| Compound | Space group | System | Theory | Remark | Result | experiment |
|---|---|---|---|---|---|---|
| VMnBa<sub>3</sub>O<sub>7</sub> | I4mm | - | PBE+U | - | net spin moment 0.33 μB/atom | - |
| GeSi<sub>3</sub> | R3m | - | HSE06@PBE | - | computed electronic band gap 1.07 eV | - |
| Ga<sub>2</sub>In<sub>2</sub>SeTe<sub>3</sub> | Fmm2 | - | PET-OMAD-S (machine-learned potential) | - | ΔE<sub>f</sub> -0.31 eV atom⁻¹ | - |
| 3C-SiC | F-43m | uniaxial [110] strain of +2% | GW (G₀W₀@PBE) | - | computed minimum direct band gap 5.436 eV | unstrained SiC (cubic, F-43m): smallest direct gap 6.0 eV (300 K) |
| Mo<sub>4</sub>WZrN<sub>6</sub> | P3m1 | uniaxial [1-100] strain of -1.5% | GGA-PBEsol | - | density of states within about 0.4 eV of the Fermi energy 0.414 states/eV per atom; strain energy per atom 3.587 meV/atom; σ (uniaxial, tension positive) -7.387 GPa | - |
| LiCrAsBr | P3m1 | - | MACE-MPA-0 (machine-learned potential) | - | lowest zone-center optical phonon frequency (negative if imaginary) 75.95 cm-1 | - |
| InGa3P4 | Cm | - | GGA-PBEsol | - | hole effective mass (harmonic mean over directions) 0.192 m_e | - |
| Cd<sub>4</sub>SSe<sub>2</sub>Te | Pm | - | HSE | - | computed electronic band gap 1.39 eV | - |
| W<sub>7</sub>Ru | Im-3m | uniaxial [111] strain of +1.6% | GGA-PBEsol | - | length of lattice vector a 6.291 Å; crystal density 18.52 g cm⁻³; mean distance to the closest neighbouring atom 2.712 Å; shortest W–neighbor distance in the first coordination shell 2.712 Å; d<sub>max</sub> from W to its first coordination shell 2.761 Å; average lateral strain -0.460 % | - |
| rock-salt ZnS | Fm-3m | - | rSCAN | doubtful: the gap is so narrow that the bands may be crossed or inverted | computed minimum direct band gap 2.753 eV | ZnS (β, F-43m): band gap 3.6 eV (0 K) |
| Sb<sub>2</sub>Se<sub>2</sub>Te | - | freestanding sheet, +3% in-plane biaxial strain | LDA | doubtful | strain energy per atom 12.69 meV/atom | - |
| Sn<sub>2</sub>Pd<sub>2</sub>Mg | P4/nmm | - | SevenNet-0 (machine-learned potential) | - | elastic stiffness coefficient c<sub>11</sub> 50.25 GPa; elastic stiffness coefficient c<sub>12</sub> 98.61 GPa; elastic stiffness coefficient c<sub>13</sub> 73.91 GPa; elastic stiffness coefficient c<sub>33</sub> 125.0 GPa; elastic stiffness coefficient c<sub>44</sub> 2.32 GPa | - |
| wurtzite GaN | P6<sub>3</sub>mc | under +1.8% shear between [0001] and [11-20] | HSE06@PBE | - | computed minimum direct band gap 2.883 eV | unstrained GaN (2H, P63mc): band gap 3.4 eV |
| Mo2SSeTe2 | P3m1 | - | GW (G₀W₀@PBE) | - | computed electronic band gap 0.67 eV | - |
| cristobalite-type BPO4 | I-4 | -1% biaxial strain in the (001) plane | GGA-PBE | - | lowest zone-center optical phonon frequency (negative if imaginary) 222.9 cm-1; average high-frequency dielectric constant 2.609; zero-frequency electronic refractive index (directional average) 1.615; birefringence Δn (n<sub>e</sub> − n<sub>o</sub>) 0.011 | unstrained BPO4 (I-4): size of the birefringence 0.0052 (at 1014 nm); unstrained BPO4 (high-cristobalite type, I-4): refractive index 1.597 (at 589 nm, mean index); unstrained BPO4 (tetragonal I-4): electronic permittivity 2.7 (single crystal, in the basal plane, 300 K, FTIR reflectivity) |
| GeScSbTe<sub>4</sub> | R3m | +1.6% equibiaxial strain in (0001), other strain components zero | rev-vdW-DF2 | doubtful | density of states within about 0.2 eV of the Fermi energy 0.053 states/eV per atom | - |
| ZrSiO<sub>4</sub> | P2<sub>1</sub>2<sub>1</sub>2 | - | GGA-PBEsol | - | hole effective mass (harmonic mean over directions) 1.477 m_e | - |
| RuO<sub>4</sub> | C2/c | +1.6% [001] uniaxial strain, lateral dimensions fixed | HSE06@PBE | - | computed minimum direct band gap 3.805 eV | - |
| TiCaAsBr | Pmm2 | - | HSE | - | computed electronic band gap 0.00 eV | - |
| Mg3Ir | P63/mmc | +1.5% biaxial strain in the (0001) plane | GGA-PBEsol | - | V/N 18.7 Å³/atom | unstrained Mg3Ir (P63/mmc): volume 18.43 Å³/atom (diffraction) |
| Bi<sub>2</sub>In<sub>3</sub>Ag<sub>3</sub> | Pm | at 6 gigapascals | r²SCAN | - | length of lattice vector a 5.624 Å; unit cell dimension b 4.579 Å; c lattice constant 7.048 Å; crystal density 10.03 g cm⁻³; mean distance to the closest neighbouring atom 2.849 Å; shortest Ag–neighbor distance in the first coordination shell 2.782 Å | - |
| Zn<sub>8</sub>CrEr<sub>2</sub> | P4/mmm | - | GGA-PBE | - | ΔE<sub>f</sub> -0.06 eV atom⁻¹ | - |
| SnSi<sub>5</sub>Ge<sub>6</sub> | C2 | +3% [010] uniaxial strain, lateral dimensions fixed | GGA-PBE | doubtful: the gap is so narrow that the bands may be inverted | electron band mass 0.13 m_e | - |
| Cd<sub>5</sub>STe<sub>4</sub> | R3m | - | GGA-PBE | doubtful: the gap is so narrow that the bands may be inverted | hole effective mass (harmonic mean over directions) 0.123 m_e | - |